Calculated properties

Crystal  Symmetry  System  Theory  Remark  Result  measured
Nb2Zr2SrBa2O12  R-3m  -  GGA-PBEsol  -  mean electron effective mass 0.58 m_e  -
ordered Ga0.8Al0.2As  Cm  (010) facet, slab thickness = 8.0 Å  HSE06@PBE  -  electron affinity 3.78 eV  -
Mg14SiBi  Amm2  neutral Mg vacancy (site 6 of 7), 32-atom cell, from the pure elements  GGA-PBE  doubtful  formation energy 0.20 eV  -
nickel chromate  C2/m  -  LDA  -  volume 9.5 Å³/atom  NiCrO4 (Cmcm): volume 11.51 Å³/atom (diffraction)